DFT results

SevenNet-l3i5 (machine-learned potential) gives W2Ti2Ge3Si5 in P4mm a volume of 14.5 Å³ per atom. DFT (LDA) gives silicon(IV) oxide in Ibam, orthorhombic (at 6 GPa) a volume of 10.1 Å³ per atom. Measurements on SiO2 (P3221) at ambient pressure find a volume of 12.55 Å³/atom (diffraction). HSE06+D3(BJ) gives sulfur(VI) oxide in P2_1/c, monoclinic ((001)-plane biaxial strain: +2.25%) a volume of 13.8 Å³ per atom. In the lab, unstrained SO3 (P21/c) shows a volume of 13.78 Å³/atom (diffraction). r2SCAN+D3(BJ)-ATM+SOC predicts that Ta3Nb in Cmcm has a volume of 17.9 Å³ per atom. DFT (LDA) gives PbSi6Sn in P-42m, tetragonal a volume of 23.1 Å³ per atom. DFT (LDA) gives As5B2Ga3 in Imm2, orthorhombic a volume of 18.4 Å³ per atom. PET-OMat-S (machine-learned potential) gives Cd3Hg2S7Zn2 in R3m, rhombohedral a volume of 24.6 Å³ per atom. hybrid DFT (HSE06) predicts that Cu2ScTi in Pmma, orthorhombic (remark: doubtful) has a volume of 15.9 Å³ per atom. DFT (PBEsol) predicts that MgYAuGa in F-43m (+2% uniaxial strain along [110]) has a volume of 20.0 Å³ per atom. rSCAN gives CsHgLiS2 in I-4m2, tetragonal a volume of 26.1 Å³ per atom. MACE-MPA-0+D3(BJ) (machine-learned potential) predicts that CdHgTe4Zn2 in P-42m, tetragonal has a volume of 31.8 Å³ per atom. DFT (PBEsol) gives HfZr2Al in I4/mmm a volume of 20.3 Å³ per atom. PET-OMat-S (machine-learned potential) gives Cd4HgS4Te in Imm2, orthorhombic ((001)-plane biaxial strain: -2%) a volume of 27.8 Å³ per atom. DFT (PBEsol) predicts that SnPbBe2SeTe3 in Pm has a volume of 26.8 Å³ per atom. rMS-RPBEl predicts that Zr4N3 in Cmmm has a volume of 13.9 Å³ per atom. PET-MAD-S 1.6 (machine-learned potential) predicts that In5GaAs3PSb2 in P1 (+2.4% biaxial strain in the (010) plane) has a volume of 29.5 Å³ per atom. DFT (r2SCAN) gives Cs2Pd3Se4 in Fmmm a volume of 29.6 Å³ per atom. hybrid DFT (HSE06) predicts that Cs2Li4Br5Cl in I-42m (at 1.5 GPa) has a volume of 27.5 Å³ per atom. DFT (r2SCAN) predicts that AsCsMg4P2 in P4/mmm, tetragonal has a volume of 25.9 Å³ per atom. DFT (LDA) predicts that elemental sulfur in Cmme, orthorhombic (remark: doubtful: it relaxed to a cell whose proportions differ from the given one's by over 8%) has a volume of 21.5 Å³ per atom. Measurements on S (Fddd) find a volume of 25.78 Å³/atom (diffraction). DFT (r2SCAN) gives Au2Zn in Cmc2_1, orthorhombic a volume of 16.9 Å³ per atom. hybrid DFT (HSE06) gives RhPt5 in Cmmm (-1.5% biaxial strain in the (010) plane) a volume of 14.7 Å³ per atom. PET-OMAD-S (machine-learned potential) predicts that delta′-niobium(III) nitride in P6_3/mmc, hexagonal has a volume of 10.4 Å³ per atom. When NbN (P63/mmc) is measured, the volume is 10.55 Å³/atom (diffraction). PET-OMAD-S (machine-learned potential) gives CuP2SbTi2 in Pmm2, orthorhombic a volume of 15.7 Å³ per atom. MACE-MPA-0 (machine-learned potential) predicts that Ba3Bi2Ca3H3Sb in R32, rhombohedral (at 4 GPa) has a volume of 26.6 Å³ per atom. DFT (r2SCAN) predicts that NiAuBi2 in P-3m1 has a volume of 22.5 Å³ per atom. DFT (PBEsol) predicts that Ga5Sb3N6As2 in P3m1 has a volume of 15.9 Å³ per atom. revTPSS predicts that Cr3Si in Pm-3n has a volume of 11.1 Å³ per atom. When it is measured, the volume is 11.81 Å³/atom (diffraction). hybrid DFT (HSE06) predicts that Ge4SSe4Sn in R3m, rhombohedral (-3% strain applied along the [0001] axis) has a volume of 23.3 Å³ per atom. r2SCAN+D3(BJ) predicts that CsK2RbAu2P2 in Pm (-2% biaxial strain in the (001) plane) has a volume of 29.4 Å³ per atom. DFT (PBEsol) predicts that Cu3La2Si in Pmm2, orthorhombic has a volume of 20.4 Å³ per atom. Tersoff (force field) predicts that 2H-carborundum has a volume of 9.8 Å³ per atom. In experiments on it, the volume is 10.34 Å³/atom (diffraction).